SnS (space group Pnma), (010) surface, 8.1 Å film by DFT-PBEsol -> VBM depth below vacuum 5.1 eV [experiment: SnS (Pnma): ionisation energy 4.71 eV (single crystal, 300 K, XPS)]
tin(II) sulfate (SnSO<sub>4</sub>) (space group Pnma), 2D slab, 2L by rev-vdW-DF2 -> cleavage energy 0.8 J/m^2
Sn<sub>4</sub>Pd (space group Ccce) by DFT-PBE -> average volume per atom 25 Å^3/atom [experiment: volume 23.55 Å³/atom (diffraction)]
Si4SnGe3 (space group Pm-3m) by DFT-PBE -> formation energy per atom 0.4 eV atom⁻¹
Sb2Te3 (space group Pnma), neutral Te vacancy (site 3 of 3), 40-atom cell, Te-rich by PBEsol+D3(BJ) (remark: doubtful: it includes the strain energy of another functional's geometry) -> defect formation energy 1.7 eV
W<sub>2</sub>Mo<sub>2</sub>TaY (space group Imm2) by PW91 -> average DOS within approximately ±0.4 eV of the Fermi level 0.545 states/eV per atom
B2 nickel monoaluminide(110) surface, film 12.3 angstroms in thickness by PW91 (remark: doubtful: it includes the strain energy of another functional's geometry) -> surface formation energy 1.5 J/m^2
Ti<sub>2</sub>Hf<sub>2</sub>CN<sub>3</sub> (space group R-3m), neutral Vac<sub>C</sub>, simulation box of 32 atoms by DFT-PBE -> average outward breathing displacement of the defect's nearest neighbours 0.046 angstrom, maximum host-atom displacement 0.048 angstrom
hafnium(IV) oxide (HfO<sub>2</sub>) (space group Pca2<sub>1</sub>), neutral Vac<sub>O</sub> (4-fold site), 24-site supercell, μ_Hf at the Hf-rich limit by SCAN (remark: doubtful: it includes the strain energy of another functional's geometry) -> defect formation energy 1.0 eV
Cu3Au-type PtCu<sub>3</sub>(111) surface, film 8.6 angstroms in thickness by PW91 (remark: doubtful: it includes the strain energy of another functional's geometry) -> surface formation energy 1.4 J/m^2
GaIn<sub>2</sub>P<sub>2</sub>As (space group Imm2) by HSE06@PBE -> calculated electronic band gap 1.0 eV
NbPS (space group Immm) by DFT-PBE -> lattice parameter along the a axis 3.458 angstrom, lattice parameter b 4.724 angstrom, cell length c 11.99 angstrom, ρ 5.290 g cm⁻³, average nearest-neighbor distance ⟨d<sub>NN</sub>⟩ 2.477 angstrom, minimum nearest-neighbour distance 2.247 angstrom [experiment: a = 3.438, b = 4.725, c = 11.88 Å (diffraction, on the paper's own axes), density 5.29 g/cm³ (powder)]
Mo<sub>3</sub>WSTe<sub>7</sub> (space group P3m1), neutral Vac<sub>Mo</sub> (site 3 of 3), 36-atom supercell, referenced to the pure elements by SevenNet-l3i5 (machine-learned potential) (remark: doubtful: it includes the strain energy of another functional's geometry) -> defect formation energy 1.8 eV
VNi3Te8 (space group C2/m) by hybrid DFT (HSE06) -> maximum spin magnetic moment on a single atom 1.912 μB
WTa<sub>2</sub>Si<sub>6</sub>(001) surface (space group C222), film 19.6 angstroms in thickness by DFT-PBE -> average DOS within approximately ±0.2 eV of the Fermi level 0.491 states/eV per atom
WTaS<sub>4</sub> (space group P-3m1), Nb<sub>Ta</sub>, 1 of 6 replaced by PET-OMAD-S (machine-learned potential) (remark: doubtful: it includes the strain energy of another functional's geometry) -> substitution energy E<sub>sub</sub> 0.0 eV